{"formula": "Sr₂CaGa₃Sn₃H₃", "sg": "R3, #146", "case": "in the Sr₂CaGa₃Ge₃H₃ lattice", "xc": "PET-OMat-S+D3(BJ) (machine-learned potential)", "remark": "without LO-TO splitting", "top optical phonon [cm⁻¹]": 1303}
{"formula": "HfTiB4", "sg": "P6/mmm", "case": "+3.6% uniaxial strain along [0001]", "xc": "MACE-MPA-0 (machine-learned potential)", "remark": "without LO-TO splitting", "top optical phonon [cm⁻¹]": 790}
{"formula": "Ta-Mn compound TaMn₂", "sg": "P6₃/mmc, #194", "case": "ε_biax = +0.8% in the (0001) plane", "xc": "DFT (PBEsol)", "remark": "without LO-TO splitting", "top optical phonon [cm⁻¹]": 310}
{"formula": "hcp Cd", "sg": "P63/mmc", "case": "-4.5% biaxial strain in the (10-10) plane", "xc": "DFT (PBEsol)", "remark": "without LO-TO splitting", "top optical phonon [cm⁻¹]": 135}
{"formula": "SnSiO4", "sg": "F-43m", "xc": "MACE-MPA-0+D3(BJ) (machine-learned potential)", "remark": "without LO-TO splitting", "top optical phonon [cm⁻¹]": 1045}
{"formula": "ordered PbGe₂.₅Si₂.₅", "sg": "P3m1, #156", "xc": "PET-OMat-S (machine-learned potential)", "remark": "without LO-TO splitting", "top optical phonon [cm⁻¹]": 420}
{"formula": "TiSi (titanium monosilicide)", "sg": "Cmmm, #65", "xc": "MACE-MPA-0 (machine-learned potential)", "remark": "without LO-TO splitting", "top optical phonon [cm⁻¹]": 376}
{"formula": "CdF₂ (cadmium(II) fluoride)", "sg": "P4₂/mnm, #136", "experimental value": "CdF2 (Fm-3m): highest zone-centre phonon = 315 cm⁻¹ (300 K, Raman scattering)", "xc": "DFT (PBE)", "remark": "without LO-TO splitting", "top optical phonon [cm⁻¹]": 428}